First-principles data

At the r2SCAN+rVV10 level, the δ-Ni2Si(101)/trigonal SrZn2P2(0001) interface (remark: this method failed a lab check: work of separation) shows an ideal work of separation of 1.88 J/m². At the r2SCAN level, Ni2Mn (I41/amd) shows an average volume per atom of 12 A^3/atom. According to r2SCAN+rVV10, Fm-3m Au(111) on P-3m1 AgScSe2(10-10) has a shortest interfacial contact distance of 2.56 angstrom. According to r2SCAN, amorphous Al0.5Be0.5O1.07N0.12 on top of GaN (remark: a learned potential made the glass) has an insulator mass density ρ of 2.64 g/cm^3 and an electronic contribution to the insulator's dielectric constant of 2.74. According to r2SCAN+rVV10 with HSE06 band edges, P63/mmc Zr(0001) on F-43m BN(111)B, fit 2 (remark: this method failed a lab check: a barrier's change between two metals on one substrate) has an E_c − E_F at the interface of 3.33 eV and an E_F − E_v at the interface of 2.46 eV. According to r2SCAN+rVV10, the fcc Cu(111)/rhombohedral CuGaO2(01-12) interface has a shortest interfacial contact distance of 2.07 angstrom and an interface dipole Δ of 0.604 eV. At the r2SCAN+rVV10 with HSE06 band edges level, Fm-3m Ar(100) on Cmc21 SrBi2Ta2O9(100) shows a VBM of Ar relative to SrBi2Ta2O9 of -2.63 eV and a CBM of Ar relative to SrBi2Ta2O9 of 4.05 eV. At the r2SCAN+rVV10 with HSE06 band edges level, the tetragonal LuVO4(110)/cubic CaSe(100) heterojunction shows a VBM of LuVO4 relative to CaSe of -3.68 eV and a CBM of LuVO4 relative to CaSe of -2.10 eV. According to r2SCAN+rVV10, the tetragonal InGaSb2(112) [zincblende (110)]/trigonal HfS2(0001) interface has an ideal work of separation of 0.208 J/m², a shortest interfacial contact distance of 3.47 angstrom and an interface dipole Δ of -0.461 eV. According to r2SCAN+rVV10, the tetragonal FePt(101)/β-BeO2H2(101) interface has a shortest interfacial contact distance of 1.99 angstrom and an interface dipole Δ of 1.50 eV. At the r2SCAN level, the (211) surface of Fe2VSi (Fm-3m) shows a surface formation energy of 2.7 J/m². At the r2SCAN level, Os2KO6 (P-1) shows an incompressibility of 103 GPa. Experiment gives Os2KO6 (Fd-3m) a bulk modulus of 154 GPa (295 K, synchrotron powder XRD in a diamond anvil cell to 32.5 GPa). According to r2SCAN+rVV10, the rhombohedral Ba3As2O8(01-12)/cubic ZnSe(110) interface has an ideal work of separation of 0.838 J/m², a shortest interfacial contact distance of 2.03 angstrom and an interface dipole Δ of -2.13 eV. At the r2SCAN level, Co3Ni on top of amorphous HfO2 (remark: a learned potential made the glass; this method failed a lab check: effective work function on HfO₂) shows an effective workfunction Φ_eff of 4.31 eV. At the r2SCAN+rVV10 level, P63mc KSnAs(10-10) on F-43m GaSb(110) shows an ideal work of separation of 0.577 J/m², a shortest interfacial contact distance of 2.71 angstrom and an interface dipole Δ of -1.52 eV. At the r2SCAN+rVV10 level, P4/mmm MnGa(001) on F-43m NiMnSb(100) shows an ideal work of separation of 3.24 J/m² and a shortest interfacial contact distance of 2.30 angstrom. According to r2SCAN+rVV10, the triclinic HfZrO4(001) [baddeleyite (001)]/monoclinic GdNbO4(010) interface has an ideal work of separation of 2.13 J/m², a shortest interfacial contact distance of 2.23 angstrom and an interface dipole Δ of 0.590 eV. At the r2SCAN+rVV10 with HSE06 band edges level, R-3c GaF3(10-14) on Pm-3m BaSnO3(110) shows a VBM of GaF3 relative to BaSnO3 of -3.40 eV and a CBM of GaF3 relative to BaSnO3 of 1.78 eV. At the r2SCAN+rVV10 level, the cubic GeTe(110)/cubic InP(110) interface shows an ideal work of separation of 0.828 J/m², a shortest interfacial contact distance of 2.58 angstrom and an interface dipole Δ of 0.156 eV. At the r2SCAN+rVV10 level, the monoclinic HfO2(10-1)/trigonal SrZn2P2(10-11) interface shows an ideal work of separation of 0.943 J/m², a shortest interfacial contact distance of 1.98 angstrom and an interface dipole Δ of 0.271 eV. At the r2SCAN+rVV10 with HSE06 band edges level, the cubic Na2Se(111)/hexagonal CdS(0001)A heterojunction shows a VBM of Na2Se relative to CdS of -0.376 eV and a CBM of Na2Se relative to CdS of 0.379 eV. According to a dielectric-dependent hybrid+SOC, the SrSnO3/Ba0.5Sr0.5ZrO3 heterojunction, (001) orientation, at the in-plane lattice constant of SrSnO3 (remark: this method failed a lab check: barrier for electrons) has a CBM of Ba0.5Sr0.5ZrO3 relative to SrSnO3 of 1.52 eV. According to HSE06+SOC, the In0.5Ga0.5P/In0.125Al0.3125Ga0.5625P heterojunction, (001) orientation, at the in-plane lattice constant of GaAs has a CBM of In0.125Al0.3125Ga0.5625P relative to In0.5Ga0.5P of -0.102 eV, a VBM of In0.5Ga0.5P relative to In0.125Al0.3125Ga0.5625P of 0.0287 eV, a calculated band gap E_g of In0.5Ga0.5P of 1.94 eV and a calculated band gap E_g of In0.125Al0.3125Ga0.5625P of 1.87 eV. At the r2SCAN+rVV10 level, the rhombohedral Bi2Se3(0001)/cubic ZnSe(111)A interface shows an ideal work of separation of 0.373 J/m², a shortest interfacial contact distance of 2.87 angstrom and an interface dipole Δ of -0.473 eV. According to r2SCAN+rVV10 with HSE06 band edges, P63/mmc Hf2S(0001) on R-3m KHoS2(10-14), fit 4 (remark: this method failed a lab check: a barrier's change between two metals on one substrate; 4f levels left out) has an E_c − E_F at the interface of 0.253 eV and an E_F − E_v at the interface of 2.93 eV. At the r2SCAN+rVV10 with HSE06 band edges level, Fd-3m MgCu2(111) on P4/mmm Ca3BN3(110) (remark: this method failed a lab check: a barrier's change between two metals on one substrate) shows an E_c − E_F at the interface of 0.339 eV and an E_F − E_v at the interface of 0.952 eV. According to r2SCAN+rVV10, the cubic SrPd2(111)/tetragonal CuAlS2(103) interface (remark: this method failed a lab check: work of separation) has an ideal work of separation of 1.73 J/m². According to HSE06 with r2SCAN's spin-orbit shift, the 2D heterostructure MoSTe/WTeS has a calculated band gap E_g of WTeS of 1.65 eV and a calculated band gap E_g of MoSTe of 1.49 eV. At the r2SCAN+rVV10 level, I4/mmm Ba2SnO4(001) on P63mc CdS(10-10) shows an ideal work of separation of 0.680 J/m², a shortest interfacial contact distance of 2.21 angstrom and an interface dipole Δ of -2.71 eV. According to r2SCAN, Rh2Hf3C2(01-12) (P-3m1) has a workfunction of 3.7 eV. At the r2SCAN+rVV10 level, the trigonal Sc2C(0001)/hexagonal SrCuAs(0001) interface shows a shortest interfacial contact distance of 3.68 angstrom and an interface dipole Δ of 2.16 eV. According to r2SCAN+rVV10 with HSE06 band edges, fcc Au(110)/cubic Rb2O(111) (remark: this method failed a lab check: a barrier's change between two metals on one substrate) has an E_c − E_F at the interface of 2.03 eV and an E_F − E_v at the interface of 0.719 eV.